tetragonal Mg₂Au in P4/nmm; r²SCAN; enthalpy of formation -0.44 eV per atom
monoclinic Cs₂Hf₃O₆(O₂) in P2₁/m; r2SCAN0; mean atomic volume 18.3 Å³/atom
PbGe4Te5 in R3m; a fit to the RPA's screening (on r2SCAN's bands); inverse screening length 1.18 Å⁻¹
hexagonal In₃Ta₂O₆ in P6₃/mcm; r2SCAN+rVV10, for the best-conducting or the mean polarisation; energy of the lowest-lying plasmon mode for the most conducting or the mean polarization 3.71 eV
monoclinic Li₂ThWN₄ in Pc; DD-r2SCANH with spin-orbit coupling; DD-r2SCANH minimum direct gap minus fundamental gap 0.12 eV
monoclinic Ag₂Hg₅GeS₈ in Cm; r2SCAN+rVV10; mean atomic volume 23.9 Å³/atom
trigonal NaLi₃Cu₂Sn₂ in P3m1; r²SCAN; density ρ 4.22 g/cm^3; energy relative to competing phases 108 meV per atom; cohesive energy 2.70 eV per atom; electronic DOS g(EF) 0.52 per eV per atom
monoclinic MgPdCu₂AuBi in Cm; GGA-PBEsol; density ρ 10.99 g/cm^3; energy relative to competing phases 119 meV per atom; electronic DOS g(EF) 0.20 per eV per atom
kesterite copper magnesium tin selenide; r²SCAN; lattice thermal conductivity along the a axis at 300 K from the Boltzmann transport equation with r2SCAN 4.47 W/m·K; BTE-calculated b-direction phonon thermal conductivity κph at 300 K in r2SCAN 4.47 W/m·K; r2SCAN BTE lattice thermal conductivity along c at 300 K 4.71 W/m·K; phonon mean-free-path at a normalised accumulated thermal conductivity of 0.5 at 300 K (Peierls–Boltzmann equation, r²SCAN) 174.6 nm; isotopically pure average lattice thermal conductivity at 300 K (r2SCAN, BTE) 4.59 W/m·K; four-phonon contribution to the total scattering rate of heat-carrying phonons at 300 K (r2SCAN) 15 %
tetragonal Ag₂MgSnSe₄ in I4̄, temperature: 300; Boltzmann equation in PET-MAD, on a structure that the potential relaxed and DFT didn't; proportion of lattice thermal conductivity due to interband phonon tunnelling at 300 K (Boltzmann transport, machine-learned interatomic potential) 21.74 %; fractional four-phonon scattering rate Γ4/Γ_tot of heat-carrying phonons at 300 K from the Boltzmann transport equation (BTE) using an ML interatomic potential 37.7 %; phonon mean free path at 50% cumulative lattice thermal conductivity at 300 K (BTE, machine-learning potential) 10.0 nm; a-axis lattice thermal conductivity at 300 K (BTE, machine-learned potential) 0.56 W/m·K; bb component of the lattice thermal conductivity tensor at 300 K (BTE with MLIP force constants) 0.56 W/m·K; κL along c at 300 K (MLIP-BTE) 0.46 W/m·K
tetragonal PbLa₂S₄(110) slab in I4̄2d; r2SCAN+rVV10; surface energy γ 0.82 J m-2
monoclinic W₂MoO₇F₂ in C2/m; GGA-PBEsol; mean atomic volume 14.1 Å³/atom
rhombohedral Na₄Tl₄Al₆Si₆O₂₄BrF(011̄2) slab in R3; r²SCAN (remark: perhaps lowered by a distortion); surface energy γ 1.06 J m-2
monoclinic LiMoOCl₂F₃ in C2/m; rev-vdW-DF2; enthalpy of formation -2.15 eV per atom
monoclinic CuRuO₂ in P2₁/m; r2SCAN+U; shear elastic modulus 41 GPa; Young's modulus of elasticity 114 GPa
Ca3PbTe4 in Pm-3m; r2SCAN+rVV10; mean atomic volume 32.7 Å³/atom
CuAl3SiAs4Se in P1; r²SCAN; enthalpy of formation -0.48 eV per atom
orthorhombic VNiPt₂ in Pmmn, start: r²SCAN; G₀W₀@r2SCAN; excited-electron lifetime at 2 eV from one-shot GW 3.3 fs; λ_IMFP of electrons at an energy of 2 eV (G0W0) 2.1 nm; hot-hole lifetime at 2 eV (G0W0) 2.7 fs; G0W0 hole inelastic mean free path at 2 eV 0.6 nm; λ_IMFP of electrons at an energy of 5 eV (G0W0) 1.3 nm
half-Heusler MgPtSn; r²SCAN; bulk modulus B0 103 GPa
monoclinic La₃BiO₃ in C2/c; r²SCAN; enthalpy of formation -3.07 eV per atom
orthorhombic Bi₂MoO₆(110) slab; r2SCAN+U; surface energy γ 0.58 J m-2
tetragonal Zn₂SnSiSb₄(102) slab in I4̄; r²SCAN; surface energy γ 0.59 J m-2
orthorhombic selenium(II) chloride(010) slab in P2₁2₁2₁; r2SCAN+D4; surface energy γ 0.14 J m-2
cubic aluminum trifluoride in Im3̄, temperature: 300, grain: 1; Boltzmann equation in r2SCAN; average lattice thermal conductivity at 300 K from the Boltzmann transport equation with r2SCAN 15.13 W/m·K; 300 K lattice thermal conductivity (LTC) in the lowest-κ direction from r2SCAN Boltzmann transport calculations 15.13 W/m·K; κL anisotropy (max/min) at 300 K from the r²SCAN phonon BTE 1.00; mean phonon Γ/ω at 300 K (r2SCAN BTE) 1.24 %; ratio of coherence conductivity κc to total lattice thermal conductivity κL at 300 K (BTE with the r2SCAN functional) 7.51 %; isotropically averaged lattice contribution to the thermal conductivity at 300 K for a crystallite size of 1 nm (Boltzmann equation, r2SCAN functional) 2.81 W/m·K [measured: AlF3 (phase not stated): thermal conductivity 0.31 W/(m K) (cross-plane, 0.194-0.544 um film on sapphire)]
trigonal CdZn₂P₂ in P3̄m1; r²SCAN; mean atomic volume 18.2 Å³/atom
hexagonal actinium mononitride in P6₃mc; r2SCAN, for one domain at 0 K; unsigned longitudinal piezoelectric modulus d in the c direction 53.3 pC/N
orthorhombic K₂TeS₂ in Cmc2₁; r2SCAN+rVV10; enthalpy of formation -0.98 eV per atom
rhombohedral PbGeTe₂ in R3m; r2SCAN+rVV10; enthalpy of formation -0.23 eV per atom
BeSiP2 in I-42d, (102) surface; r²SCAN; surface energy γ 1.27 J m-2
V2MoN3 in P-6m2, (20-21) surface; r²SCAN; surface energy γ 2.72 J m-2
orthorhombic NdMgSb₂(110) slab in Pbcm; r2SCAN+rVV10; surface energy γ 0.84 J m-2
Fe₂AlB₂ MAB phase; r²SCAN; maximum on-site magnetic moment 1.56 μ_B; magnetisation μ0M 0.77 T; magnitude of the spin polarisation of the Fermi-level density of states 77 %; energy gain of the FM state over the most stable alternative spin configuration 15 meV per magnetic atom [measured: ordered moment 1.4 μB (orthorhombic AlFe2B2 type, for Fe, neutron powder diffraction), saturation moment per atom 0.5 μB (orthorhombic AlFe2B2 type, powder, SQUID magnetometry)]